First-principles data

1. intermetallic V2IrRh5 [Amm2]: DFT (r2SCAN) average volume per atom 13.5 Å3/atom
2. Pd2Hf3Si4 [C2/m]: DFT (PBEsol) average volume per atom 16.0 Å3/atom
3. auricupride (Cu3Au): DFT (r2SCAN) average volume per atom 13.0 Å3/atom [observed: volume 13.08 Å³/atom (diffraction)]
4. ordered ZnS0.2Se0.4Te0.4 [I-4m2]: hybrid DFT (HSE06) average volume per atom 24.7 Å3/atom
5. indium titanium tin oxide In3Ti2SnO6 [C2/m]: DFT (PBEsol) average volume per atom 14.5 Å3/atom
6. intermetallic LaYPt2 [Amm2]: DFT (r2SCAN) average volume per atom 23.7 Å3/atom
7. intermetallic SrIn2Bi [Pmmn]: DFT (PBEsol) average volume per atom 30.6 Å3/atom
8. ordered CsYS1.5Te0.5 [P3m1]: hybrid DFT (HSE06) average volume per atom 31.3 Å3/atom
9. intermetallic SrAl4Ga2 [Pmm2]: MACE-MPA-0 (machine-learned potential) average volume per atom 21.5 Å3/atom
10. zirconium niobium molybdenum nitride ZrNb2MoN4 [P3m1]: DFT (PBEsol) average volume per atom 10.6 Å3/atom
11. intermetallic TaNi3 [P6_3/mmc]: DFT (r2SCAN) average volume per atom 12.0 Å3/atom [observed: TaNi3 (Pmmn): volume 12.22 Å³/atom (diffraction)]
12. Sb2Ga2O4SeS [I4mm]: MACE-MPA-0 (machine-learned potential) average volume per atom 16.5 Å3/atom
13. FeCo2Ni5 [Cmmm]: PET-OMat-S (machine-learned potential) average volume per atom 10.9 Å3/atom
14. intermetallic Y3Pt2Ni [P2_1/m]: MACE-MPA-0 (machine-learned potential) average volume per atom 21.9 Å3/atom
15. ordered ZrCuSi0.25Ge0.75As [I-42m]: SOGGA average volume per atom 15.9 Å3/atom
16. intermetallic CoMgIn3 [Pm-3m]: hybrid DFT (HSE06) average volume per atom 23.8 Å3/atom